## trigonal HfTa₂CN₂ [P3̄m1, #164]
MACE-MPA-0 (machine-learned potential) results
remark: without LO-TO splitting
highest zone-center phonon frequency: 592 cm⁻¹

## PbTiO2Se [P4/mmm], on the lattice of PbTiO2S
LDA results
remark: without LO-TO splitting
highest zone-center phonon frequency: 404 cm⁻¹

## trigonal Ga₆Al₂NAs₇ [P3m1, #156]
MACE-MPA-0 (machine-learned potential) results
remark: without LO-TO splitting
highest zone-center phonon frequency: 648 cm⁻¹

## tetragonal NdFeCoGe₂ [I4̄m2, #119]
SevenNet-l3i5 (machine-learned potential) results
remark: without LO-TO splitting
highest zone-center phonon frequency: 283 cm⁻¹

## Cu2AuIn [F-43m], at 8 GPa
GGA-PBEsol results
remark: without LO-TO splitting
highest zone-center phonon frequency: 187 cm⁻¹

## SrRu2As2 [I4/mmm], -3% uniaxial strain along [100]
r²SCAN results
remark: without LO-TO splitting
highest zone-center phonon frequency: 290 cm⁻¹

## hexagonal Zn₃HgTe₄ [P6₃mc, #186]
GGA-PBEsol results
remark: without LO-TO splitting
highest zone-center phonon frequency: 182 cm⁻¹

## 2H-tantalum disulfide, at 6 GPa
PBE+D3(BJ) results
remark: without LO-TO splitting
highest zone-center phonon frequency: 421 cm⁻¹
lab value: TaS2 (2H, P63/mmc) at ambient pressure: highest zone-centre phonon 400 cm⁻¹ (Raman spectroscopy)

## cubic BaPbNb₂O₆ [Fm3̄m, #225]
GGA-PBEsol results
remark: without LO-TO splitting
highest zone-center phonon frequency: 718 cm⁻¹

## hexagonal diamond Si [P63/mmc], +4.5% biaxial strain in the (0001) plane, other dimensions held
LDA results
remark: without LO-TO splitting
highest zone-center phonon frequency: 485 cm⁻¹
lab value: unstrained Si (4-layer polytype, P63/mmc): highest zone-centre phonon 516 cm⁻¹ (powder, Raman at room temperature)

## InSe [Pnnm]
GGA-PBEsol results
remark: without LO-TO splitting
highest zone-center phonon frequency: 223 cm⁻¹
lab value: InSe (gamma (layered), R3m): highest zone-centre phonon 227 cm⁻¹ (Raman)

## orthorhombic Sc₄O₄TeSe [Cmmm, #65]
SevenNet-l3i5 (machine-learned potential) results
remark: without LO-TO splitting
highest zone-center phonon frequency: 589 cm⁻¹

## rhombohedral aluminum carbide, +3.6% biaxial strain in the (11-20) plane
GGA-PBEsol results
remark: without LO-TO splitting
highest zone-center phonon frequency: 771 cm⁻¹
lab value: unstrained Al4C3 (R-3m): highest zone-centre phonon 864.4 cm⁻¹ (powder, Raman)

## hexagonal Tl (thallium) [P6₃/mmc, #194], -1% biaxial strain in the (0001) plane
GGA-PBE results
remark: doubtful: the k-mesh, or the interpolation on it, may be too coarse; without LO-TO splitting
highest zone-center phonon frequency: 80 cm⁻¹

## trigonal AuPdSn₂ [P3̄1m, #162]
MACE-MPA-0 (machine-learned potential) results
remark: without LO-TO splitting
highest zone-center phonon frequency: 183 cm⁻¹

## GeSb2S4 [R3m]
r2SCAN+rVV10 results
remark: without LO-TO splitting
highest zone-center phonon frequency: 296 cm⁻¹